According to HSE06, TiVGe (I4/mmm) (remark: doubtful: it includes the strain energy of another functional's geometry) has a relative energy vs. the P4/nmm polymorph of 5.60 meV atom⁻¹. At the PBEsol level, TiNbSnC (P-6m2) shows a lowest q = 0 optical phonon frequency ν_opt (minus sign if imaginary) of 71.86 cm^-1, an e-ph resistivity at 300 K (I ∥ ab) of 20.27 μΩ cm, a phonon-limited electrical resistivity ρc at 300 K of 62.52 μΩ cm, an electron-phonon coupling strength λ of 0.538 and an electron mean free path λ (300 K) of 5.219 nm. At the HISS level, Ba2ScO3 (Immm) (+1.5% strain applied along the [001] axis) shows a lowest q = 0 optical phonon frequency ν_opt (minus sign if imaginary) of 84.34 cm^-1. According to PBEsol, CdZn3S4 (Amm2) has a computed band gap Eg of 1.60 eV. In the lab, Cd0.25Zn0.75S (alloy, P63mc) shows a band gap of 3.2 eV (film, optical absorption). According to LDA, Ca2CdZnSe4 (R3m) has a direction-averaged hole mass mh (harmonic mean) of 0.430 m_e. At the r2SCAN level, PbF3 (Fm-3m) shows a V/N of 22.7 Å³/atom. According to HISS, Sn2HgO2Cl2 (C2/m) has a computed band gap Eg of 3.19 eV. According to r²SCAN+D3(BJ), HgZn4STe4 (R3m) has a formation energy of -0.49 eV atom⁻¹. At the r2SCAN level, NbAs2 (C2/m) (under biaxial strain of +3% in the (100) plane) shows an a-axis lattice constant of 9.364 angstrom, a b-axis length of 3.521 angstrom, a c-axis length of 8.074 angstrom, a density ρ of 7.061 g cm⁻³, a mean nearest-neighbor separation of 2.627 angstrom and a shortest bond length from As to its first coordination sphere of 2.451 angstrom. In the lab, NbAs2 (C2/m) shows a = 9.356, b = 3.383, c = 7.797 Å (powder X-ray diffraction, on the paper's own axes). In the lab, unstrained NbAs2 (monoclinic, C2/m) shows a density of 7.41 g/cm³. At the HLE17 level, Y2Sc6C (Fm-3m) (with the lattice vectors of Y2Sc6O) shows an average DOS within approximately ±0.2 eV of the Fermi level of 1.783 states/eV per atom. According to HSE06, RbKTl2BrCl3 (Pm) has a V/N of 35.7 Å³/atom. At the HSE06 level, AgInSn (I4mm) (remark: without LO-TO splitting) shows a highest Γ-point phonon frequency of 106 cm^-1. According to PBEsol, wurtzite InSb (under biaxial strain of -4.5% in the (0001) plane, other dimensions fixed) (remark: doubtful: two programs disagree under PBEsol) has a strain energy per atom of 50.92 meV atom⁻¹. At the r2SCAN level, MgAl2O4 spinel (under biaxial strain of -3% in the (110) plane) shows a lowest q = 0 optical phonon frequency ν_opt (minus sign if imaginary) of 259.6 cm^-1, a directionally averaged lattice thermal conductivity κL at 300 K of 45.29 W/(m·K) and a κl,avg (300 K, no isotope scattering) of 45.92 W/(m·K). As measured, unstrained MgAl2O4 (spinel, Fd-3m) has a thermal conductivity of 15.1 W/(m K) (ceramic). At the PET-OMat-S (machine-learned potential) level, Sc2ZrAl6 (P6/mmm) shows a formation energy of -0.47 eV atom⁻¹. According to PET-OMAD-S+D3(BJ) (machine-learned potential), Mg2SSe (R-3m) (under biaxial strain of +0.5% in the (0001) plane) has a strain energy per atom of 0.430 meV atom⁻¹ and an avg. in-plane stress (+ = tension) of 0.748 GPa. At the r²SCAN-L level, Be2CdSe2Te (Cmc21) shows a direction-averaged hole mass mh (harmonic mean) of 0.357 m_e. At the DD-r²SCANH level, CdBe7S5Se3 (P3m1) (under biaxial strain of +1.5% in the (0001) plane, other dimensions fixed) shows a computed band gap Eg of 3.61 eV. At the PBEsol level, In2Al2P3As (P-4m2) (-1.5% strain applied along the [110] axis) shows a V/N of 23.3 Å³/atom. According to optB88-vdW, CdGa4P4Te (R3m) has a V/N of 23.6 Å³/atom. At the MACE-MPA-0+D3(BJ) (machine-learned potential) level, BrF3 (Cmc21) (remark: doubtful: it relaxed to a cell whose proportions differ from the given one's by over 8%) shows a V/N of 17.7 Å³/atom. When it is measured, the volume is 16.07 Å³/atom (diffraction). At the rev-vdW-DF2 level, Sc3AlO (P63/mmc) shows a V/N of 16.9 Å³/atom. According to r2SCAN, NaLa2TaSO5 (Pc) (remark: doubtful) has a direction-averaged hole mass mh (harmonic mean) of 1.995 m_e. At the ωB97X level, Rb2Ag2SeTe (P-6m2) (under biaxial strain of -2% in the (10-10) plane) shows a V/N of 32.0 Å³/atom.